InSb by DFT-r2SCAN → volume per atom 35 Å³/atom; vs experiment: volume 33.98 Å³/atom (diffraction)
RuTe₂ (Pa-3) by PET-OMat-S (machine-learned potential) → volume per atom 22 Å³/atom; vs experiment: volume 21.75 Å³/atom (diffraction)